Calculations on orthorhombic TiW2NbC4 (Pmm2) (under 15 GPa pressure) with r2SCAN meta-GGA yield a V/N of 10 A^3/atom.
Calculations on orthorhombic Hf4PdGe8 (Pmm2) (under 5 GPa pressure) with PET-OMat-S (machine-learned potential) yield a V/N of 17 A^3/atom.
With SevenNet-0 (machine-learned potential), we obtain for Rh2O3(III)-type In2O3 a V/N of 13 A^3/atom. As measured, In2O3 (R-3c) has a volume of 12.61 Å³/atom (diffraction).
With PBE+D3(BJ), we obtain for orthorhombic TaW2SnS8 (Pmm2) a V/N of 19 A^3/atom.
Calculations on trigonal MgSiAs2 (P3m1) with r2SCAN meta-GGA yield a V/N of 24 A^3/atom.
Calculations on layered LiCoO2 (R-3m) (+3% uniaxial strain along [0001]) with DFT-LDA yield a V/N of 8 A^3/atom. In experiments on unstrained LiCoO2 (R-3m), the volume is 8.06 Å³/atom (diffraction).
With bond-order (force field), we obtain for GaAs ((110) plane strained biaxially by +1.2%) a V/N of 23 A^3/atom. Experimentally, unstrained GaAs (F-43m) has a volume of 22.59 Å³/atom (diffraction).
With DFT (PBEsol), we obtain for cubic perovskite PbSnO3 (Pm-3m) a V/N of 14 A^3/atom. Measurements on PbSnO3 (Fd-3m) find a volume of 15.39 Å³/atom (diffraction).
Calculations on MnFe2Pd3Ni6 (Pm) (+0.75% uniaxial strain along [001]) with MACE-MPA-0 (machine-learned potential) yield a V/N of 13 A^3/atom.
Calculations on monoclinic Zn2AsBr (P2) ((001) plane strained biaxially by -1.6%) with PET-MAD-S 1.6+D3(BJ) (machine-learned potential) yield a V/N of 22 A^3/atom.
Calculations on Cd2ZnTe3 (Imm2) (+1.5% uniaxial strain along [001]) with DFT (PBEsol) yield a V/N of 32 A^3/atom.
Calculations on orthorhombic SrCaC2O6 (Pmc21) ((001) plane strained biaxially by +1.5%) with r2SCAN meta-GGA yield a V/N of 13 A^3/atom. In the lab, unstrained SrCaC2O6 (Pmc21) shows a volume of 12.24 Å³/atom (diffraction).
With MACE-MPA-0 (machine-learned potential), we obtain for A15 Mo3Ge a V/N of 15 A^3/atom.
With rev-vdW-DF2, we obtain for hexagonal CrTaS4 (P-6m2) ((0001) plane strained biaxially by +4.5%) a V/N of 19 A^3/atom.
Calculations on monoclinic Ge2Si5C5 (Cm) (under 4 GPa pressure) with r2SCAN meta-GGA (remark: doubtful: the cells may differ in a second way, such as a distortion that only some of them made, so their differences needn't come from the stated change) yield a V/N of 13 A^3/atom.
With r2SCAN meta-GGA, we obtain for ZrSiS (P4/nmm) (+1.6% uniaxial strain along [100]) a V/N of 17 A^3/atom. In the lab, unstrained ZrSiS (P4/nmm) shows a volume of 16.86 Å³/atom (diffraction).